Task: estimate the HSE06 result for Sc3Ni2Ag (P4/mmm) (on the lattice of Sc3Pd2Ag).
Answer: calculated E$_g$ 0.00 eV

Task: estimate the r²SCAN result for ordered Sr$_{0.75}$Ca$_{0.25}$S (P4/mmm).
Answer: calculated E$_g$ 2.87 eV

Task: estimate the optB88-vdW result for La2SiBr2 (R-3m).
Answer: calculated E$_g$ 0.28 eV

Task: estimate the LDA result for MgSc$_2$S$_4$ (R-3m) (+5.4% shear strain between [11-20] and [1-100]).
Answer: calculated E$_g$ 1.55 eV
Experiment gives unstrained MgSc2S4 (Fd-3m) a band gap of 3.0 eV (powder, 300 K, optical).

Task: estimate the HSE06+D3 result for FeNb2S6 (Cm) (+1.6% uniaxial strain along [010]).
Answer: calculated E$_g$ 1.87 eV

Q: What does r²SCAN give for Sc$_2$Se$_3$ (Fddd) (+2% biaxial strain in the (001) plane, other dimensions held)?
A: The calculated E$_g$ is 1.05 eV.
Experimentally, unstrained Sc2Se3 (Fddd) has a band gap of 2.13 eV.

Q: What does PBEsol+D3(BJ) give for Mg$_2$Si (Pnma) (at 12 GPa)?
A: The calculated E$_g$ is 0.00 eV.
Experiment gives Mg2Si (anti-fluorite, Fm-3m) at ambient pressure a band gap of 0.78 eV.

Task: estimate the HSE06 result for V$_{11}$Mn (Immm).
Answer: calculated E$_g$ 0.00 eV

Task: estimate the M06-SX result for Fr2PdH4 (I4/mmm).
Answer: calculated E$_g$ 3.47 eV

Q: What does HSE06 give for Hf$_2$NbMo$_3$ (R-3m) (-1% biaxial strain in the (0001) plane)?
A: The calculated E$_g$ is 0.00 eV.

Task: estimate the HSE06+D3(BJ) result for ZrMo$_2$Se$_8$ (C2/m).
Answer: calculated E$_g$ 0.00 eV

Q: What does HSE03 give for KErS$_2$ (P6$_3$/mmc)?
A: The calculated E$_g$ is 3.05 eV.

Task: estimate the HSE06 result for Pt2CoPdNi4Si4 (Amm2) (+0.5% biaxial strain in the (001) plane).
Answer: calculated E$_g$ 0.00 eV

Q: What does LDA give for ordered IrAsTe$_{0.75}$Se$_{0.25}$ (R3)?
A: The calculated E$_g$ is 0.82 eV.

Task: estimate the r²SCAN result for Sc$_3$Ga$_2$Al$_2$N$_7$ (R3m).
Answer: calculated E$_g$ 1.10 eV

Q: What does r²SCAN give for La$_3$Si$_4$Sn$_2$ (C2/m) (on the lattice of La3Ga4Sn2)?
A: The calculated E$_g$ is 0.00 eV.

Task: estimate the HSE06 result for stannite Cu2CdSnSe4 (I-42m) (+2.25% shear strain between [100] and [001]).
Answer: calculated E$_g$ 0.60 eV
In experiments on unstrained Cu2CdSnSe4 (tetragonal, I-42m), the band gap is 0.96 eV.

Q: What does PBEsol give for Cu$_2$HgTiS$_2$Se$_2$ (Fmm2)?
A: The calculated E$_g$ is 0.17 eV.

Q: What does PBEsol give for La5Nb2O12 (C2/m) (+2.25% uniaxial strain along [100], other dimensions held)?
A: The calculated E$_g$ is 0.00 eV.

Task: estimate the HSE06 result for CrAl3 (I4/mmm) (remark: not the ground state).
Answer: calculated E$_g$ 0.00 eV

Q: What does PBEsol give for MnFeNi$_4$Ga$_2$ (P4/mmm)?
A: The calculated E$_g$ is 0.00 eV.

Q: What does r²SCAN give for Mg$_2$PdAl (P4/mmm) (-2.4% uniaxial strain along [100])?
A: The calculated E$_g$ is 0.00 eV.

Task: estimate the r²SCAN result for A15 Mo$_3$Pt (Pm-3n) (+2% biaxial strain in the (001) plane).
Answer: calculated E$_g$ 0.00 eV
As measured, unstrained Mo3Pt (A15, Pm-3n) has a band gap of 0 eV (a metal, no gap).

Q: What does PBEsol give for Fe2Se3 (R-3) (on the lattice of Fe2S3)?
A: The calculated E$_g$ is 0.00 eV.